Calculated properties

CaCu5-type YCu₅ (space group P6/mmm, no. 191), -1.5% biaxial strain parallel to (0001) / GGA-PBEsol / atomic volume 14.2 Å³/atom; vs experiment: unstrained YCu5 (P6/mmm): volume 14.76 Å³/atom (diffraction)
Ag₃CuNi₂Sn₂ (space group P4̄m2, no. 115) / SevenNet-0 (machine-learned potential) / atomic volume 16.2 Å³/atom
Rb2MoCl6 (space group Fm-3m) / LDA / atomic volume 24.5 Å³/atom
TaW (space group Cmme) / EAM (force field) / atomic volume 16.8 Å³/atom
HfSiGe₂ (space group P4̄m2, no. 115) / PET-OMat-S (machine-learned potential) / atomic volume 25.1 Å³/atom
ordered Na₀.₅Li₀.₅Ta₀.₅Nb₀.₅O₃ (space group C2, no. 5), [001] axis strained uniaxially by -1.5% / GGA-PBE / atomic volume 13.2 Å³/atom
Mn₂Sb₂Al₂O₉ (space group Pbam, no. 55) / PBE+U / atomic volume 12.9 Å³/atom
ordered VTa₀.₅Nb₀.₅O₄ (space group Imm2, no. 44) / GGA-PBE / atomic volume 11.2 Å³/atom
ordered Ga₀.₇₅Al₀.₂₅As (space group R3m, no. 160), [11̄00] axis strained uniaxially by +3% / GFN1-xTB (tight binding) / atomic volume 23.8 Å³/atom
NiAg (space group R3̄m, no. 166), external pressure of 1.5 GPa / EAM (force field) / atomic volume 14.4 Å³/atom
δ2-molybdenum mononitride / GGA-PBE / atomic volume 10.0 Å³/atom; vs experiment: MoN (P63mc): volume 10.01 Å³/atom (diffraction)
HfPtSe4 (space group C2/m) / rev-vdW-DF2 / atomic volume 23.5 Å³/atom
Fe₂CoPd (space group P4/mmm, no. 123) / EAM (force field) / atomic volume 12.5 Å³/atom
4H-silicon carbide, external pressure of 9 GPa / GFN1-xTB (tight binding) / atomic volume 10.8 Å³/atom; vs experiment: SiC (27-layer polytype, R3m) at ambient pressure: volume 10.34 Å³/atom (diffraction)
Ge₇C (space group C2/m, no. 12) / LDA / atomic volume 19.6 Å³/atom
luberoite (Pt₅Se₄), -4.5% biaxial strain parallel to (001) / GGA-PBEsol / atomic volume 17.6 Å³/atom; vs experiment: unstrained Pt5Se4 (P21/c): volume 18.35 Å³/atom (diffraction)
BGaAlP3 (space group Imm2) / PET-MAD-S 1.6 (machine-learned potential) / atomic volume 17.2 Å³/atom
Bi₂OTe₂ (space group P4/nmm, no. 129) / PBE+D3(BJ) / atomic volume 27.8 Å³/atom
alpha-FeSO4 (space group Cmcm), -2.4% uniaxial strain along [100] / MACE-MPA-0 (machine-learned potential) / atomic volume 12.3 Å³/atom; vs experiment: unstrained FeSO4 (Pnma): volume 11.81 Å³/atom (293 K, diffraction)
Cs3MnBr5 (space group I4/mcm) / LDA / atomic volume 35.6 Å³/atom; vs experiment: volume 39.83 Å³/atom (diffraction)
CrTi₃ZrN₅ (space group I4mm, no. 107), -0.8% biaxial strain parallel to (001) / PET-OMat-S (machine-learned potential) / atomic volume 10.0 Å³/atom
Zr₅AsPTe₄ (space group R3m, no. 160), +2% biaxial strain parallel to (0001) / PBE+D3(BJ) / atomic volume 23.5 Å³/atom
Zr₄Al₂CN (space group P3̄m1, no. 164) / PET-OMat-S (machine-learned potential) / atomic volume 17.0 Å³/atom
W₃Ti₂Al₄ (space group C222, no. 21) / GGA-PBE / atomic volume 15.9 Å³/atom
PdAu₄Cu₃Sn₄ (space group C2/m, no. 12) / LDA / atomic volume 17.4 Å³/atom
TaW₃Mo₂ (space group Cm, no. 8), [010] axis strained uniaxially by -3% / EAM (force field) / atomic volume 16.0 Å³/atom
InNaO (space group P4/mmm, no. 123), +1% biaxial strain parallel to (001) / rev-vdW-DF2 / atomic volume 17.6 Å³/atom
BP (space group P-6m2) / LDA / atomic volume 15.5 Å³/atom; vs experiment: BP (F-43m): volume 11.68 Å³/atom (diffraction)
Ba₂Ti₂Co₂As₄O (space group I4/mmm, no. 139), +2.4% biaxial strain parallel to (001) / GGA-PBE / atomic volume 20.5 Å³/atom
ordered Cd₀.₂Hg₀.₈Se (space group Imm2, no. 44) / r²SCAN / atomic volume 29.5 Å³/atom
La₂AgGaSb₄ (space group P4̄m2, no. 115) / PET-OMAD-S (machine-learned potential) (remark: doubtful: it relaxed to a cell whose proportions differ from the given one's by over 8%) / atomic volume 25.4 Å³/atom
h-magnesium oxide (space group P6₃/mmc, no. 194), external pressure of 12 GPa / SevenNet-0 (machine-learned potential) / atomic volume 10.5 Å³/atom; vs experiment: MgO (Fm-3m) at ambient pressure: volume 9.35 Å³/atom (300 K, diffraction)